Simulation summary

LaYCr2O6 (space group R3) by HSE03 -> calculated VBM–CBM gap 4.14 eV
HfNbTi2Si4 (space group Pmmm) by GGA-PBEsol -> mean density of states in a window of roughly ±0.2 eV centred on EF 0.555 states/eV per atom
MnPtGa (space group P6₃/mmc), (0001) biaxial strain, ε = -1.6% by GGA-PBE -> net magnetization 1.08 μB per atom [experiment: MnPtGa (P63/mmc): net moment = 1.1 μB/atom (saturated by a field of about 0.5 T along c, from 2 to 50 K, by magnetometry, on a single crystal)]
RbNb₂O₅ (space group Cmmm), (001) biaxial strain, ε = -0.75% by r2SCAN meta-GGA -> mean density of states in a window of roughly ±0.2 eV centred on EF 0.205 states/eV per atom, E(ε) − E(0) 2.224 meV atom⁻¹, avg. in-plane stress (+ = tension) -3.450 GPa
Li₂FeP₂S₆ (space group P312), (0001) biaxial strain, ε = +1% by MACE-MPA-0 (machine-learned potential) -> cell volume per atom 19.5 Å³/atom
Ti₂HfCN₂ (space group I4/mmm) by GGA-PBEsol -> cell volume per atom 10.4 Å³/atom
Al₂Ru (space group Fm3̄m) by PET-OMAD-S (machine-learned potential) (remark: without LO-TO splitting) -> highest phonon wavenumber at q = 0 (without LO–TO splitting) 325 cm-1
ordered Ga₀.₂₅Al₀.₇₅N (space group P4̄3m), (001) biaxial strain, ε = +2% by GW (G0W0@PBEsol) -> calculated minimum vertical band gap 4.453 eV [experiment: Ga0.25Al0.75N (alloy, wurtzite, P63mc): band gap = 5.25 eV (film, 300 K, deep-UV photoluminescence)]
Cu6PtGa (space group P4/mmm) by GGA-PBE -> mean density of states in a window of roughly ±0.2 eV centred on EF 0.356 states/eV per atom
CdZn2S3 (space group P3m1), -0.8% biaxial strain in the (0001) plane by GGA-PBEsol -> relative change in the (0001) interplanar spacing 0.555 %
ScNbPS2 (space group R3m), -1.5% biaxial strain in the (0001) plane by PBE+D3(BJ) -> relative change in the (0001) interplanar spacing 0.913 %
GaAl3Sb2As2 (space group R3m) by PET-OMAD-S (machine-learned potential) -> compression modulus 56 GPa
CoAuSi₄ (space group R3̄m), (101̄0) biaxial strain, ε = -0.8% by PET-OMAD-S (machine-learned potential) -> E(ε) − E(0) 1.247 meV atom⁻¹, avg. in-plane stress (+ = tension) -1.637 GPa
GaAlSe₃ (space group C2/m) by PET-OMat-S (machine-learned potential) -> compression modulus 55 GPa
Mg₂PdAg (space group P4/mmm) by PET-OMat-S (machine-learned potential) (remark: without LO-TO splitting) -> highest phonon wavenumber at q = 0 (without LO–TO splitting) 268 cm-1
Hf₄N₃ (space group I4/mmm), (001) biaxial strain, ε = +1% by SevenNet-l3i5 (machine-learned potential) -> cell volume per atom 13.5 Å³/atom
InB₅N₃P₃ (space group P3m1) by r2SCAN+rVV10 -> mean density of states in a window of roughly ±0.4 eV centred on EF 0.212 states/eV per atom
ottemannite Sn2S3 (space group Pnma), +2.25% shear strain between [010] and [001] by rev-vdW-DF2 -> reciprocal of the direction-averaged inverse hole effective mass 0.718 m_e, E(ε) − E(0) 0.702 meV atom⁻¹, shear component of the stress tensor 0.425 GPa
LiRhAl₂ (space group Fm3̄m) by GGA-PBEsol -> calculated density 5.083 g/cc, average nearest-neighbour interatomic distance 2.590 Å, cell length a 5.982 Å, Rh-site bond length averaged over the 8 nearest neighbours 2.590 Å [experiment: a = 5.977 Å (diffraction)]
Zn2SeTe (space group Amm2) by MACE-MPA-0 (machine-learned potential) -> lowest q = 0 optical phonon frequency ν_opt (minus sign if imaginary) -64.62 cm-1
wurtzite cadmium selenide (space group P6₃mc) by GGA-PBE -> θD^el 179.5 K [experiment: Debye temperature = 181 K]
ScInO₃ (space group R3̄c) by GGA-PBE -> formation energy per atom -2.38 eV per atom
3C-SiC (space group F-43m), +0.5% biaxial strain in the (001) plane by Tersoff (force field) -> E(ε) − E(0) 0.674 meV atom⁻¹, avg. in-plane stress (+ = tension) 2.072 GPa
AgNbO₃ (silver niobate) (space group R3̄) by r2SCAN meta-GGA -> cell volume per atom 13.5 Å³/atom [experiment: AgNbO3 (Pbcm): volume = 12.15 Å³/atom (292 K, diffraction)]
RuCo₃Si₄ (space group R3), (0001) biaxial strain, ε = +1% by GGA-PBE -> net magnetization 0.12 μB per atom
ordered In₁.₅Al₀.₅O₃ (space group R3), (0001) biaxial strain, ε = +1.6% by PET-OMat-S (machine-learned potential) -> cell volume per atom 12.2 Å³/atom
Pb₄SnSe₅ (space group I4/mmm), +1.6% axial strain in the [001] direction by GGA-PBE -> mean transverse strain ε_trans -0.148 %
NaSb (space group P21/c) by GGA-PBEsol -> cell volume per atom 29.1 Å³/atom [experiment: volume = 29.80 Å³/atom (diffraction)]
CuMnCl₄ (space group Cmmm) by PET-OMat-S (machine-learned potential) (remark: doubtful: it relaxed to a cell whose proportions differ from the given one's by over 8%) -> cell volume per atom 23.7 Å³/atom
Pb₄Sn₂P₂O₁₃ (space group Imm2), at the lattice parameters of Pb₄Sn₂Sb₂O₁₃ by optB88-vdW -> calculated minimum vertical band gap 0.688 eV
CuSe₂O₅ (copper diselenite) (space group C2/c), (010) biaxial strain, ε = -1.5% by SevenNet-0+D3(BJ) (machine-learned potential) (remark: not the ground state) -> cell volume per atom 13.3 Å³/atom [experiment: unstrained CuSe2O5 (C2/c): volume = 13.97 Å³/atom (292 K, diffraction)]
Lu₃NbO₇ (space group Cmmm) by MACE-MPA-0+D3(BJ) (machine-learned potential) -> cell volume per atom 12.8 Å³/atom